Within HSE, ordered OsSb0.5P3.5 (P1) is found to have a theoretical Eg of 1.02 eV. Within r2SCAN+rVV10, SnMoO4F2 (P-1) is found to have a theoretical Eg of 3.76 eV. AgInGa14O24 (P1) was studied in r2SCANh, where its theoretical Eg equals 1.45 eV. CsBaSr2Mg7Al9N16 (P1) was studied in DD-r2SCANH with spin-orbit coupling, where its theoretical Eg equals 4.29 eV. RbKLi2O2 (P4/nmm) was studied in HSE, where its theoretical Eg equals 3.81 eV. Within HSE, CsAlO(TeO3) (Cmc21) is found to have a theoretical Eg of 4.91 eV. Cd14SnSe16 (Cm) was studied in r2SCAN+rVV10, where its theoretical Eg equals 0.79 eV. Within HSE, WO3 (P31m) is found to have a theoretical Eg of 3.85 eV. Experiment gives WO3 (P21/c) a band gap of 2.7 eV (indirect). Within r2SCAN+rVV10, Pr4Bi2O (I4/mmm) (remark: 4f levels left out) is found to have a theoretical Eg of 0.00 eV. Ta2O5 (C2221) was studied in HSE, where its theoretical Eg equals 4.52 eV. Experimentally, Ta2O5 (phase not stated) has a band gap of 3.9 eV. Within r²SCAN, Zr5Pd6Sn9 (Pnna) is found to have a theoretical Eg of 0.00 eV. Within HSE, Li2TlCa4InO8 (Cmmm) is found to have a theoretical Eg of 2.62 eV. beta-Li3PO4 was studied in HSE, where its theoretical Eg equals 8.01 eV. Experimentally, Li3PO4 (Pnma) has an optical gap of 8.37 eV (single crystal, 78 K, optical absorption edge at K = 100 cm-1). Within r2SCANh, Cu24As7S32I (Cm) is found to have a theoretical Eg of 0.75 eV. Ba4Al6O12(O2) (Cmc21) was studied in HSE, where its theoretical Eg equals 4.52 eV. Within r²SCAN, CaFe2Al8Si2 (Cmcm) is found to have a theoretical Eg of 0.00 eV. Within HSE, SiC (P42/mnm) is found to have a theoretical Eg of 2.95 eV. In the lab, SiC (hexagonal, P63mc) shows a band gap of 3.0 eV (293 K). LiPtBi (P63/mmc) was studied in r2SCAN+rVV10, where its theoretical Eg equals 0.00 eV. ordered CdTe0.5Se0.25S0.25 (Pm) was studied in HSE, where its theoretical Eg equals 0.98 eV. Within HSE, Sr2GeO4 (I4/mmm) is found to have a theoretical Eg of 4.65 eV. Al9O12(AsO4) (P21) was studied in HSE, where its theoretical Eg equals 6.01 eV. Within HSE, Tl2Ti2O7 (Fd-3m) is found to have a theoretical Eg of 0.58 eV. Ga3SbBr6 (P21) was studied in r2SCAN+rVV10, where its theoretical Eg equals 2.71 eV. Ca2SnO4 (Pbam) was studied in r²SCAN, where its theoretical Eg equals 3.51 eV. As measured, it has a band gap of 5.05 eV.